Task: estimate the BLYP result for NbPtCu4 (F-43m) ((001) in-plane biaxial strain of +3.6%).
Answer: average DOS within approximately ±0.2 eV of the Fermi level 0.607 states/eV per atom

Q: What does r2SCAN+D3(BJ) give for niobium diselenide (NbSe2) (P6_3mc) (+1% axial strain in the [11-20] direction)?
A: The mean ε_trans is -0.245 %.

Q: What does PET-MAD-S 1.6 (machine-learned potential) give for Ti3ZrNb2GeSi2 (Amm2)?
A: The G_Hill is 81.16 GPa, the Young's modulus (Voigt–Reuss–Hill average) is 205.8 GPa, the ν (Hill average) is 0.268, the longitudinal acoustic velocity (polycrystalline average) is 6.476 km/s, the polycrystalline transverse sound velocity is 3.646 km/s and the Θ_D (elastic) is 473.4 K.

Task: estimate the r²SCAN result for ZrCrIr6 (P4/mmm) (remark: doubtful).
Answer: formation enthalpy -0.47 eV atom⁻¹

Q: What does LDA give for tungsten diselenide (WSe2) (P-6m2) (remark: doubtful)?
A: The harmonic mean of the directional hole effective masses is 0.613 m0.
As measured, WSe2 (1H monolayer, P63/mmc) has a hole mass of 0.4 m_e (monolayer, doped, scanning SET compressibility).

Task: estimate the MACE-MPA-0 (machine-learned potential) result for Sn3PtS7Te (R3m) (remark: without LO-TO splitting).
Answer: maximum zone-center phonon frequency (no LO-TO splitting) 328 cm⁻¹

Task: estimate the GGA-PBEsol result for Tl2SnBr6 (Fm-3m) (remark: doubtful).
Answer: harmonic mean of the directional hole effective masses 1.034 m0

Task: estimate the r²SCAN result for ZnNbVO6 (Cm) (-1% uniaxial strain along [100]).
Answer: harmonic mean of the directional hole effective masses 1.493 m0, elastic strain energy 0.558 meV per atom and σ (uniaxial, tension positive) -1.330 GPa

Q: What does r²SCAN give for La2Nb2C3 (C2/m)?
A: The crystallographic density D_x is 6.690 g/cc, the ⟨d_NN⟩ is 2.298 Å, the unit cell dimension a is 12.69 Å, the lattice parameter b is 3.512 Å, the cell parameter along the c axis is 6.101 Å and the lattice parameter β (conventional cell) is 114.2 degrees.

Q: What does GGA-PBEsol give for CaIn2Te4 (I422)?
A: The single-crystal elastic constant C33 is 73.79 GPa, the single-crystal elastic constant C44 is 17.05 GPa and the ν (Hill average) is 0.306.

Task: estimate the PET-OMAD-S (machine-learned potential) result for Ba2Se3 (P-1).
Answer: volume per atom 33.2 Å³ per atom

Task: estimate the r²SCAN result for Mg2ZrCu (I4/mmm).
Answer: volume per atom 19.1 Å³ per atom

Q: What does AM05 give for Ti3Ru (Fm-3m) (at p = 2.5 GPa)?
A: The volume per atom is 14.7 Å³ per atom.

Q: What does r²SCAN give for RuInO4 (P2_1/c) ((001) in-plane biaxial strain of +3%)?
A: The unit cell dimension a is 5.856 Å, the lattice parameter b is 4.901 Å, the cell parameter along the c axis is 5.499 Å, the crystallographic density D_x is 6.342 g/cc, the ⟨d_NN⟩ is 1.974 Å and the minimum distance from O to its nearest neighbors is 1.932 Å.

Q: What does GGA-PBEsol give for pyrite-type lead dioxide (+3% axial strain in the [001] direction)?
A: The volume per atom is 13.0 Å³ per atom.
Experimentally, unstrained PbO2 (P42/mnm) has a volume of 13.88 Å³/atom (diffraction).

Q: What does LDA give for L11 PtCu (R-3m) (-0.8% biaxial strain in the (10-10) plane)?
A: The average DOS within approximately ±0.2 eV of the Fermi level is 0.402 states/eV per atom, the Fermi velocity averaged over the Fermi surface is 7.747 10⁵ m/s, the elastic strain energy is 2.119 meV per atom and the mean in-plane stress (negative in compression) is -3.186 GPa.